Computed values

According to r2SCAN+U, NaAg2Cu2Fe5Se10 in I-4 has a modulus of elasticity in shear of 13 GPa and a Young's modulus E of 37 GPa.
At the r2SCAN level, YZrIrO6 in P2/c, monoclinic shows a max. atomic moment of 0.78 Bohr magnetons, a saturation magnetization of 0.00 T and an energy of the lowest non-ferromagnetic order relative to the ferromagnetic state of -15 meV per magnetic atom.
At the r2SCAN+U level, TiSi2O5 in Immm, orthorhombic shows a ΔE_f of -2.86 eV per atom.
At the PBEsol+DMFT at 600 K with a fixed double counting, paramagnetic level, FeCo2Pd2Pt in Amm2 (double counting: fixed, bands: pbesol, kelvin: 600) shows an energy gap from paramagnetic DMFT of 0.0 eV, a largest PM-state long-lived site magnetic moment along one axis calculated with DMFT of 2.86 Bohr magnetons and a maximum DMFT instantaneous local moment √⟨m_z²⟩ of 3.00 Bohr magnetons.
At the r2SCAN level, TaNi2Te2 in Pnma, orthorhombic shows a minimum over directions of the r2SCAN phonon-limited resistivity ρ at room temperature of 37.42 μΩ cm, a r2SCAN electrical resistivity anisotropy ratio (max/min) of 48.32, a phonon-limited resistivity at 77 K from the Ziman formula (r2SCAN) of 11.24 μΩ cm, a phonon-limited (1/ρ)(dρ/dT) at room temperature from r2SCAN of 0.352 % per K, a Drude relaxation time at room temperature (r2SCAN) of 10.0 fs and a plasma energy ħω_p (r2SCAN) of 2.86 eV.
At the r2SCAN level, Ni2ZnB2 in Cmmm, orthorhombic shows a volume of 9.1 Å^3/atom.
According to r2SCAN+rVV10, ZnCr2ZrSe6 in I4_1/amd, tetragonal has a net magnetization of 0.00 Bohr magnetons per atom.
At the r2SCAN+rVV10 level, Cu2SiO3(SeO3) in P21/c shows a calculated direct gap E_g^dir of 1.23 eV.
At the r2SCAN+rVV10 level, Zn2AlO2(AsO4) in Pmn2_1, orthorhombic shows a crystallographic density D_x of 5.31 g cm⁻³, a formation energy with respect to competing phases of 26 meV atom⁻¹ and a cohesive energy of 4.75 eV per atom.
At the r2SCAN+D4 level, SbAs in C2/m shows a volume of 27.6 Å^3/atom. Experimentally, SbAs (R-3m) has a volume of 25.35 Å³/atom (diffraction).
According to r2SCAN+U, Ca2La2Cu3O8 in I4/mmm, tetragonal has a calculated band gap E_g of 0.97 eV.
At the r2SCAN level, Cr5Ge in P-3m1, trigonal shows a volume of 13.1 Å^3/atom.
According to r2SCAN, ordered Ta0.5Nb0.5Ir3 in Fm-3m, cubic has a modulus of elasticity in shear of 227 GPa and a Young's modulus E of 558 GPa.
At the r2SCAN+rVV10 level, CuPI5 in P-42m, tetragonal shows a crystallographic density D_x of 4.29 g cm⁻³, a formation energy with respect to competing phases of 183 meV atom⁻¹, a cohesive energy of 2.07 eV per atom and a DOS(E_F) of 0.43 per eV per atom.
According to r2SCAN, ZrSnGe in Cmcm has a crystallographic density D_x of 7.59 g cm⁻³, a formation energy with respect to competing phases of 99 meV atom⁻¹, a cohesive energy of 4.76 eV per atom and a DOS(E_F) of 0.25 per eV per atom.
At the r2SCAN+U level, lithium vanadium fluorophosphate in P-1, triclinic shows a crystallographic density D_x of 3.27 g cm⁻³ and a formation energy with respect to competing phases of -14 meV atom⁻¹.
At the r2SCAN+U level, Fe2V2O7 in C2/c, monoclinic shows a calculated direct gap E_g^dir of 1.49 eV.
At the r2SCAN level, YScAl2O3N2 in Cmcm shows a crystallographic density D_x of 4.77 g cm⁻³, a formation energy with respect to competing phases of 200 meV atom⁻¹ and a cohesive energy of 6.39 eV per atom.
At the r2SCAN level, Nb3Mn2Ge in I4_1/amd, tetragonal shows a crystallographic density D_x of 8.14 g cm⁻³, a formation energy with respect to competing phases of 144 meV atom⁻¹, a cohesive energy of 5.07 eV per atom and a DOS(E_F) of 0.72 per eV per atom.
According to r2SCAN, LiLa3TiO7 in P21 has a modulus of elasticity in shear of 65 GPa and a Young's modulus E of 159 GPa.
At the r2SCAN level, Mn2Fe3(010) surface in Cmme, orthorhombic shows a specific surface energy of 1.92 J/m².
According to r2SCAN, K2Pr2Sb2O in I4/mmm, tetragonal (remark: 4f levels left out) has a calculated band gap E_g of 0.00 eV.
At the r2SCAN level, V3Fe3Sn4 in P-3m1, trigonal shows a volume of 17.1 Å^3/atom.
At the r2SCAN+rVV10 level, InSn3Sb in R3m, rhombohedral shows a ΔE_f of -0.07 eV per atom.